First-principles data

| crystal | symmetry | case | theory | volume [Å³/atom] | measured |
|---|---|---|---|---|---|
| rhombohedral Mg3HgZnTe5 | R3m, no. 160 | - | PET-MAD-S 1.6 (machine-learned potential) | 33.0 | - |
| full-Heusler FeCo2In | - | - | DFT-r2SCAN | 13.1 | volume = 11.67 Å³/atom (diffraction) |
| orthorhombic Fe2PtPd3Ir2 | Pmmm, no. 47 | - | DFT-PBEsol | 13.8 | - |
| YScCTe | P63mc | - | r²SCAN+rVV10+SOC | 20.2 | - |
| cubic TaAu3 | Fm-3m, no. 225 | - | EAM (force field) | 18.0 | - |
| NaCrHfTe4 | Cm | spins alternating (110) planes | DFT-PBEsol | 29.6 | - |
| tetragonal CaCu6Ge2 | P4/mmm, no. 123 | - | DFT-PBEsol | 14.5 | - |
| tetragonal diiron carbide | I4/mcm, no. 140 | - | BEEF-vdW | 8.9 | - |
| rhombohedral Pd2PtNi3 | R-3m, no. 166 | - | DFT-r2SCAN | 13.2 | - |
| rhombohedral arsenic | - | +1.2% biaxial strain parallel to (0001) | r²SCAN+rVV10 | 21.9 | unstrained As (R-3m): volume = 21.30 Å³/atom (4 K, diffraction) |
| monoclinic Hf3SSe3Te2 | Cm, no. 8 | +1.6% biaxial strain parallel to (100) | r²SCAN+D3(BJ) | 27.2 | - |
| tetragonal Ba4MgO5 | I4/m, no. 87 | - | DFT-HSE06 | 18.7 | - |
| triclinic C10H15N3S8 | P1, no. 1 | - | vdW-DF2 | 13.6 | - |
| monoclinic Ti4CoS8 | C2/m, no. 12 | - | DFT-PBEsol | 16.1 | - |
| tetragonal KAlSe2 | I-42d, no. 122 | 4 GPa | DFT-HSE06 | 25.5 | - |
| rhombohedral zinc indium sulfide | R3m, no. 160 | - | r²SCAN+D3(BJ) | 22.7 | volume = 22.65 Å³/atom (diffraction) |
| rhombohedral TiPt2S6 | R-3, no. 148 | 1.5 GPa | HSE06+D3 | 18.5 | - |
| ZnPtF6 | R-3 | - | DFT-PBEsol | 12.5 | volume = 12.37 Å³/atom (diffraction) |
| tetragonal Ir2CuAl | P4/mmm, no. 123 | - | mBEEF | 12.8 | - |
| Ta3NbW2C3 | P3m1 | P3m1 order with 12% unlike pairs | r²SCAN+SOC | 13.4 | - |
| monoclinic Cs2SnBrCl3I2 | Cm, no. 8 | - | PET-OMat-S (machine-learned potential) | 41.1 | - |
| Ce2S2Te | I4/mmm | - | MACE-MPA-0 (machine-learned potential) | 28.5 | - |
| trigonal CrMoCN | P3m1, no. 156 | +1% biaxial strain parallel to (0001) | DFT-PBEsol | 9.2 | - |
| tetragonal Sc2CdGa2 | P4/mbm, no. 127 | - | DFT-r2SCAN | 19.6 | - |
| monoclinic GaAl4B3As8 | Cm, no. 8 | - | SevenNet-0 (machine-learned potential) | 19.7 | - |
| tetragonal LaVO4 | I41/amd | +2% uniaxial strain along [100] | DFT-PBEsol | 15.2 | unstrained LaVO4 (P21/c): volume = 13.91 Å³/atom (diffraction) |
| monoclinic Au2Al2SeS3 | C2, no. 5 | - | DFT-PBEsol | 20.8 | - |
| orthorhombic red lead | Pbam, no. 55 | - | DFT-PBEsol | 16.5 | Pb3O4 (P42/mbc): volume = 18.20 Å³/atom (293 K, diffraction) |
| tetragonal Cd4Bi2O | I4/mmm, no. 139 | - | mBEEF | 24.1 | - |
| TaV5Rh2 | P-4m2 | - | DFT-r2SCAN | 14.1 | - |
| tetragonal MgGeSe2 | P4/mmm, no. 123 | - | DFT-HSE06 | 21.3 | - |
| cubic TiAg2Al | Fm-3m, no. 225 | - | EAM (force field) | 17.9 | - |